{"formula": "Eu2Ag3Si5", "sg": "Ibam", "xc": "PBE+U", "magnetization M [Bohr magnetons per atom]": 1.40}
{"formula": "ordered YSc1.5AlIn0.5N4", "sg": "Pmm2", "case": "+1.8% shear strain between [100] and [010]", "xc": "r²SCAN", "orientationally averaged effective hole mass (harmonic average) [m_0]": 0.446, "strain energy per atom [meV per atom]": 1.827, "shear stress τ [GPa]": 2.781}
{"formula": "GeSi5C6", "sg": "P3m1", "case": "on the lattice of SnSi5C6", "xc": "GGA-PBE", "remark": "without LO-TO splitting", "ω_max(Γ) [cm^-1]": 849}
{"formula": "ordered Cd0.5Zn0.5Te", "sg": "P3m1", "case": "+3% biaxial strain in the (0001) plane", "xc": "r²SCAN", "calculated direct band gap [eV]": 1.192}
{"formula": "Mg3CTe", "sg": "Pm-3m", "case": "-1.2% biaxial strain in the (001) plane", "xc": "GGA-PBEsol", "remark": "without LO-TO splitting", "ω_max(Γ) [cm^-1]": 554}
{"formula": "alpha-magnesium orthosilicate", "case": "-0.75% uniaxial strain along [100]", "measured": "unstrained Mg2SiO4 (Pnma): volume = 10.34 Å³/atom (diffraction)", "xc": "PET-MAD-S 1.6 (machine-learned potential)", "volume per atom [Å3/atom]": 10.3}
{"formula": "TaMoC2", "sg": "P4/mmm", "xc": "optB88-vdW", "electronic DOS in a window of about ±0.2 eV centered on the Fermi energy [states/eV per atom]": 0.477, "Fermi velocity averaged over the Fermi surface [10⁵ m/s]": 6.603}
{"formula": "ordered GaAl0.5In0.5O3", "sg": "R3", "case": "-2% biaxial strain in the (0001) plane", "xc": "GGA-PBE", "volume per atom [Å3/atom]": 10.2}
{"formula": "NiPt", "sg": "Pm-3m", "xc": "EAM (force field)", "structural energy difference relative to the P4/mmm form [meV per atom]": 31.72}
{"formula": "ZrSi5N8", "sg": "R-3m", "xc": "DFT-LDA", "electron effective mass [m_0]": 0.47}
{"formula": "SnWO5", "sg": "I4mm", "xc": "SevenNet-l3i5 (machine-learned potential)", "volume per atom [Å3/atom]": 19.3}
{"formula": "ordered W0.5Mo0.5O3", "sg": "P4/nmm", "case": "-1.5% biaxial strain in the (001) plane", "xc": "GGA-PBEsol", "strain energy per atom [meV per atom]": 8.559, "mean in-plane stress σ∥ (positive = tensile) [GPa]": -6.224}